First-principles data

With r2SCAN, we obtain for orthorhombic BaGeO$_{3}$(001) surface (12.8 Å slab) a surface energy of 0.42 J m⁻².
Calculations on CsCl-type CoAl(110) surface (10.0 Å slab) with PBEsol yield a mean NN distance of 2.415 Å, a z$_{max}$ − z$_{min}$ of the slab's atomic positions of 8.192 Å and a minimum atomic pair distance r$_{min}$ of 2.374 Å.
Calculations on a (0001)-oriented surface of heazlewoodite (Ni$_{3}$S$_{2}$) (7.1 Å slab) with RPBE yield a vacuum work function of 5.15 eV.
Calculations on Mg$_{3}$Au(0001) surface in P6$_{3}$/mmc, No. 194 (12.8 Å slab) with AM05 yield an electronic DOS in a window of about ±0.2 eV centered on the Fermi energy of 0.343 states/eV per atom.
With HSE06@PBE, we obtain for GaAl$_{2}$As$_{2}$P(010) surface in Cm, No. 8 (4.0 Å slab) an electron affinity (EA) of 3.36 eV.
Calculations on Al3Co in Pm-3m with PET-OMat-S (machine-learned potential) yield a bulk elastic modulus of 132 GPa.
Calculations on an iron atom occupying a cobalt lattice site (Fe$_{Co}$) in RhCo in Amm2, No. 38 (doped at 1 in 16, biaxially strained by -1.2% in the (10$\bar{1}$0) plane) with PET-OMat-S (machine-learned potential) yield a substitution energy of -0.10 eV.
Calculations on Cs$_{2}$TiCl$_{4}$Br$_{2}$(110) surface in Imm2, No. 44 (18.0 Å slab) with PBEsol yield a mean NN distance of 2.655 Å, a z$_{max}$ − z$_{min}$ of the slab's atomic positions of 15.03 Å and a minimum atomic pair distance r$_{min}$ of 2.313 Å.
Calculations on TiNbO$_{4}$(010) surface in Cmmm, No. 65 (3.4 Å slab) with r2SCAN (remark: doubtful: it includes the strain energy of another functional's geometry) yield a surface energy of 1.12 J m⁻².
Experiment gives SiO2 (P3221) a volume of 13.03 Å³/atom (diffraction). With WC, we obtain for α-quartz SiO$_{2}$ a volume per atom of 12.0 A^3/atom.
With PBEsol, we obtain for the (010) surface of CoFe in Cmmm (11.9 Å film) a vacuum work function of 5.02 eV.
With PBEsol, we obtain for the (010) surface of PtNiSi2 in Pmc21 (17.4 Å film) a surface energy of 2.33 J m⁻².
With PBEsol, we obtain for a zirconium atom occupying a scandium lattice site (Zr$_{Sc}$) in ScAlSb$_{2}$ in R3m, No. 160 (1/7 substitution) (remark: doubtful) a total spin magnetic moment of the cell of 0.238 Bohr magnetons and a maximum local spin moment of 0.087 Bohr magnetons.
Calculations on the (11-20) surface of TiTaC in R3m (4.6 Å film) with PBEsol yield an electronic DOS in a window of about ±0.2 eV centered on the Fermi energy of 1.004 states/eV per atom.
With revPBE, we obtain for the (11-20) surface of NiAs-type CrSb in P63/mmc (6.0 Å film) a magnetic moment per atom of 1.55 Bohr magnetons per atom.
With PBEsol, we obtain for β-PbF$_{2}$(111) surface (17.0 Å slab) an ionization energy of 6.56 eV.